Computed values

At the DFT (r2SCAN) level, the iron aluminum oxide Fe₂AlO₄ (R3m, rhombohedral) shows a largest spin moment on one atom of 3.990 μB.

As measured, LiCrO2 (R-3m) has an ordered moment of 2.68 μB (for Cr, give or take 0.13). At the PBEsol+U level, the lithium chromium oxide LiCrO₂ (C2/m, monoclinic) shows a largest spin moment on one atom of 2.724 μB.

At the DFT-PBE level, the Hf-Nb-Fe-Ga compound HfNb₂Fe₃Ga₆ (Immm, orthorhombic) shows a largest spin moment on one atom of 1.720 μB.

According to PBE+U, Ba3ScMnO6 (C2/c) has a largest spin moment on one atom of 3.840 μB.

According to DFT-PBE, the Hf-Fe-Ni compound Hf₂FeNi₃ (P6₃/mmc, hexagonal) has a largest spin moment on one atom of 0.290 μB.

According to PBE+U, Na2CrI6O18 (P-1) has a largest spin moment on one atom of 2.130 μB.

According to DFT (r2SCAN), the cesium vanadium fluoride CsVF₄ (Pmmn, orthorhombic) has a largest spin moment on one atom of 1.850 μB.

According to DFT (r2SCAN), VSnS4 (P-3m1) has a largest spin moment on one atom of 1.182 μB.

According to DFT-PBEsol, Mn2 O1 Se1 (P-4m2, tetragonal) (+2% biaxial strain in the (001) plane, other dimensions held) has a largest spin moment on one atom of 3.379 μB, an energy relative to the unstrained cell of 7.557 meV/atom and a mean in-plane stress, positive in tension of 3.758 GPa.

At the DFT-PBE level, the calcium manganese nitride Ca₂Mn₂N (P4/mmm, tetragonal) (-0.5% biaxial strain in the (001) plane) (remark: doubtful: differences from other cells or methods may come from unequal k-meshes, smearings or other settings) shows a largest spin moment on one atom of 3.242 μB.

According to DFT-PBE, the Be-Nb-Cr compound Be₈NbCr₃ (P3m1, trigonal) has a largest spin moment on one atom of 0.000 μB.

According to hybrid DFT (HSE06), the molybdenum titanium telluride MoTiTe₄ (P4/mmm, tetragonal) (+1.5% biaxial strain in the (001) plane, other dimensions held) has a largest spin moment on one atom of 1.947 μB.

In experiments on NiBr2 (CdCl2 type, R-3m), the ordered moment is 2 μB (for Ni). At the DFT (LDA) level, NiBr2 (P-3m1) shows a largest spin moment on one atom of 1.316 μB, a shear modulus (Hill average) of 16.08 GPa, a Young's modulus (Hill average) of 41.07 GPa, an elastic constant C11 of 100.2 GPa, an elastic constant C12 of 30.76 GPa and an elastic constant C13 of 12.27 GPa.

According to DFT (r2SCAN), a 2D form of manganese bismuth telluride MnBi₂Te₄ has a largest spin moment on one atom of 4.331 μB.

According to PBE+U, La3MnSnO8 (Cmcm) has a largest spin moment on one atom of 2.080 μB.

As measured, MnTe2 (Pa-3) has an ordered moment of 4.28 μB (for Mn, at 4 K). At the LAK level, MnTe2 (Pa-3) shows a largest spin moment on one atom of 4.471 μB.

At the DFT-PBEsol level, Fe11Ni (P-6m2) shows a largest spin moment on one atom of 0.946 μB.

At the PBE+U level, Na1 Ni2 O8 P2 (P2₁/c, monoclinic) shows a largest spin moment on one atom of 1.760 μB.

At the DFT-PBE level, the Fe-Co-Au compound Fe₂Co₃Au₃ (P-4m2, tetragonal) (on the lattice of Fe2Co3Cu3) shows a largest spin moment on one atom of 2.673 μB.

At the hybrid DFT (HSE06) level, TiVO4 (I-4m2) (+2.4% uniaxial strain along [001]) shows a largest spin moment on one atom of 0.901 μB.

According to hybrid DFT (HSE06), a 2D form of Cl1 Cr1 O1 (+2.4% biaxial strain in its plane) has a largest spin moment on one atom of 2.945 μB.

At the hybrid DFT (HSE06) level, the zirconium vanadium sulfide ZrVS₄ (P-3m1, trigonal) shows a largest spin moment on one atom of 1.249 μB.

According to DFT-PBE, the Ni-Au-Ga-Al compound Ni₆Au₆Ga₃Al (P-6m2, hexagonal) has a largest spin moment on one atom of 0.000 μB.

When NiWO4 (P2/c) is measured, the ordered moment is 2.25 μB (single crystal, for Ni, single-crystal neutron diffraction). According to DFT (r2SCAN), monoclinic NiWO₄ (spins alternating (001) planes) has a largest spin moment on one atom of 1.657 μB and an energy relative to the ferromagnetic start of -5.28 meV per Ni atom.

According to PBE+U, Ni1 O3 S1 (Pnma, orthorhombic) has a largest spin moment on one atom of 1.800 μB.

According to DFT (r2SCAN), Fe4 Ge1 O8 Ti1 (I-4m2, tetragonal) has a largest spin moment on one atom of 3.620 μB.

At the DFT (LDA) level, the Mn-Fe-Al compound MnFe₂Al (R-3m, rhombohedral) (+2% biaxial strain in the (11-20) plane) shows a largest spin moment on one atom of 2.020 μB and a mean in-plane stress, positive in tension of 9.334 GPa.

In experiments on unstrained KMnAs (P4/nmm), the ordered moment is 4.03 μB (for Mn, at 14 K, by neutron diffraction). According to DFT-PBEsol, the potassium manganese arsenide KMnAs (P4/nmm, tetragonal) (on the lattice of KMnSb) has a largest spin moment on one atom of 3.772 μB.

Experiment gives CrN (phase not stated) an ordered moment of 2.36 μB (for Cr, 4.2 K, low-temperature distorted phase, neutron diffraction). According to LAK, the chromium nitride CrN (I4/mmm, tetragonal) has a largest spin moment on one atom of 2.660 μB.

At the TPSS level, the cerium vanadium oxide CeVO₃ (Pm-3m, cubic) (remark: doubtful) shows a largest spin moment on one atom of 1.556 μB.

According to WC, the cobalt zinc fluoride Co₃ZnF₈ (P2/m, monoclinic) (+3% uniaxial strain along [010], other dimensions held) has a largest spin moment on one atom of 2.625 μB.

According to DFT (r2SCAN), the gold ruthenium vanadium oxide AuRuV₂O₇ (C2, monoclinic) has a largest spin moment on one atom of 0.833 μB.